Ni2GeS4 in Fd-3m, no. 227 by PBEsol -> N(E) within ~0.4 eV of EF 0.653 states/eV per atom
C2Cl3N in Cmc21, no. 36, at 3 GPa by SevenNet-0+D3(BJ) (machine-learned potential) -> mean atomic volume 16.6 Å³/atom
La2Hf2O7 in C2/m, no. 12 by r²SCAN -> average of the 4 shortest interatomic distances from the Hf site 1.977 Å
Au3CuIn2 in P3m1, no. 156, on the lattice of Au3AgIn2 by optB88-vdW -> N(E) within ~0.2 eV of EF 0.341 states/eV per atom
UPtIn in P-62m, no. 189 by HSE06 -> total magnetic moment per atom 0.72 μ_B/atom [experiment: saturation moment per atom = 0.0833 μB (Fe2P type, polycrystal, 4.2 K, spontaneous moment)]
HgI in F-43m, no. 216, at 0.5 GPa by RPA@r2SCAN -> enthalpy relative to the I4/mmm phase 515.1 meV/atom
NbMoAuAl5 in Pmm2, no. 25 by HSE06 -> N(E) within ~0.2 eV of EF 0.254 states/eV per atom, VRH shear modulus G 95.30 GPa, VRH-averaged elastic modulus E 235.9 GPa, Poisson's ratio (Voigt–Reuss–Hill average) 0.238, polycrystalline longitudinal sound velocity 6.312 km/s, polycrystalline shear wave velocity 3.701 km/s
Y3In4Al2 in C2/m, no. 12 by r²SCAN -> density ρ 6.075 g/cm3, average nearest-neighbour interatomic distance 2.879 Å, a 11.00 Å, length of lattice vector b 4.763 Å, cell length c 8.994 Å, lattice parameter β (conventional cell) 115.2 deg
Ag2PtI3Br in Amm2, no. 38 by PET-OMat-S (machine-learned potential) -> enthalpy of formation -0.22 eV atom⁻¹
Pt6TeSe7 in Cm, no. 8 by r2SCAN+rVV10 -> N(E) within ~0.4 eV of EF 0.320 states/eV per atom
Pb2Sn2SeS3 in Cmmm, no. 65 by MACE-MPA-0 (machine-learned potential) -> mean atomic volume 26.9 Å³/atom
ZrOs2Sn in Fm-3m, no. 225 by r²SCAN -> K0 235 GPa
Nb3B4 in Immm by r²SCAN -> a 3.145 Å, length of lattice vector b 3.302 Å, cell length c 14.10 Å, density ρ 7.304 g/cm3, average nearest-neighbour interatomic distance 2.071 Å [experiment: a = 3.137, b = 3.305, c = 14.82 Å (diffraction, on the paper's own axes), density = 7.32 g/cm³ (X-ray)]
Ta2PtNiCu2Al2 in P-4m2, no. 115 by PBEsol (remark: without LO-TO splitting) -> highest optical phonon frequency at Γ 310 cm-1
La2TiN2Te2 in I4/mmm, no. 139, on the lattice of La2TiN2Se2 by SCAN+rVV10 -> N(E) within ~0.2 eV of EF 0.047 states/eV per atom
Au2Ag2Ga in P4/mbm, no. 127, -3% uniaxial strain along [110] by AM05 -> N(E) within ~0.2 eV of EF 0.322 states/eV per atom
NaLi2AcSb2 in P-3m1 by PBEsol -> K0 40 GPa
MnFeSe2 in P-4m2, no. 115, -1.5% uniaxial strain along [001] by TM -> N(E) within ~0.2 eV of EF 0.495 states/eV per atom, average Fermi velocity 3.506 10⁵ m/s, spin polarization near the Fermi level 33.72 %, maximum atom-resolved spin moment 2.183 μB
C7H8S in P21, no. 4 by DD-PBE0 -> calculated band gap 6.29 eV
LiAg2PS4 in I-42m by optB88-vdW -> calculated minimum direct energy gap 1.543 eV
Be2BO3H in R-3c, +1.5% biaxial strain in the (0001) plane by HSE06 -> electron effective mass 1.31 m0
Hf3SiO in Cmcm, no. 63 by r²SCAN -> mean atomic volume 15.7 Å³/atom
Mg4Zn4S7Se in P3m1, no. 156, +3% biaxial strain in the (10-10) plane by DD-RSH-CAM -> calculated minimum direct energy gap 3.340 eV
NbPt3S4Se4 in P-6m2 by HSE06+D3(BJ) (remark: doubtful: it includes the strain energy of another functional's geometry) -> enthalpy of formation -0.14 eV atom⁻¹